{"formula": "Ba2TiNbO6", "sg": "I4_1/amd", "xc": "r2SCAN", "magnetic moment [μB/atom]": 0.00}
{"formula": "Pt3HgCd2", "sg": "Cmcm", "xc": "HSE06", "theoretical band gap [eV]": 0.00}
{"formula": "V3Te2", "sg": "I4/mmm", "xc": "r2SCAN+rVV10", "density [g/cm³]": 6.83, "energy above competing phases [meV/atom]": 247, "cohesive energy [eV/atom]": 4.22, "states at Fermi level [per eV per atom]": 0.42}
{"formula": "CaCu3Al2Os2O12", "sg": "Pn-3", "case": "spin polarisation off", "xc": "r2SCAN+U", "volume [Å³/atom]": 9.7}
{"formula": "L21 Fe2NbAl (210) surface", "case": "spin polarisation off", "xc": "r2SCAN", "surface energy [J/m2]": 3.38}
{"formula": "LaInGa2O6", "sg": "C2/c", "xc": "r2SCAN+rVV10", "volume [Å³/atom]": 13.2}
{"formula": "Nb2V4InSn (100) surface", "sg": "Pmmn", "xc": "r2SCAN", "work function [eV]": 4.51}
{"formula": "Mg8CuAs6", "sg": "P31m", "case": "(11-21) surface", "xc": "r2SCAN", "surface energy [J/m2]": 0.55}
{"formula": "Ir2Zn3Sn5", "sg": "C2/c", "xc": "r2SCAN", "magnetic moment [μB/atom]": 0.00}
{"formula": "magnesium silicon nitride", "sg": "R-3m", "xc": "HSE06", "theoretical least direct gap [eV]": 6.72, "experiment": "MgSiN2 (Pna21): smallest direct gap 6.35 eV (film, optical transmittance)"}
{"formula": "NaBaFe3O6", "sg": "Ia-3", "xc": "r2SCAN+U, by a search for non-collinear orders", "net moment with spins free to turn [μB per formula unit]": 0.00}
{"formula": "copper(II) arsenate", "sg": "P-1", "xc": "r2SCAN+rVV10", "volume [Å³/atom]": 11.6, "experiment": "Cu3(AsO4)2 (P21/c): volume 11.89 Å³/atom (diffraction)"}